DFT results

RuCu3Al4 (No. 123) / DFT-PBEsol / volume: 13 Å³ per atom
Ag2CuSn (No. 225) / DFT (LDA) / volume: 16 Å³ per atom
Na2MnI6 (No. 225) / SevenNet-l3i5 (machine-learned potential) / volume: 38 Å³ per atom
alpha-bismuth(III) oxide (No. 14), ε_[100] = +2%, uniaxial / DFT-PBEsol / volume: 16 Å³ per atom; vs measured: unstrained Bi2O3 (P21/c): volume = 16.47 Å³/atom (diffraction)
Sn2Te (P63/mmc) / BLYP / volume: 34 Å³ per atom
Ba2MgB2O6 (No. 166) / DFT-r2SCAN / volume: 12 Å³ per atom; vs measured: volume = 12.38 Å³/atom (diffraction)
CdS (cadmium sulphide) (No. 160), ε_[1-100] = +1.5%, uniaxial / PET-OMat-S+D3(BJ) (machine-learned potential) / volume: 25 Å³ per atom; vs measured: unstrained CdS (F-43m): volume = 24.81 Å³/atom (diffraction)
WOs3P6Sb2 (Cm) / DFT-r2SCAN / volume: 17 Å³ per atom
fluorite-type lead dioxide, under an applied pressure of 4.5 GPa / DFT (LDA) / volume: 12 Å³ per atom; vs measured: PbO2 (P42/mnm) at ambient pressure: volume = 13.88 Å³/atom (diffraction)
VCuZn2 (No. 123) / PET-OMat-S (machine-learned potential) (remark: not the ground state) / volume: 14 Å³ per atom
In2Al3P5 (R3m), +2% biaxial strain in the (0001) plane / PET-MAD-S 1.6 (machine-learned potential) / volume: 23 Å³ per atom
Ta2WGe2 (No. 127), biaxial ε_∥ = -1.5%, (001) plane / r²SCAN+SOC / volume: 16 Å³ per atom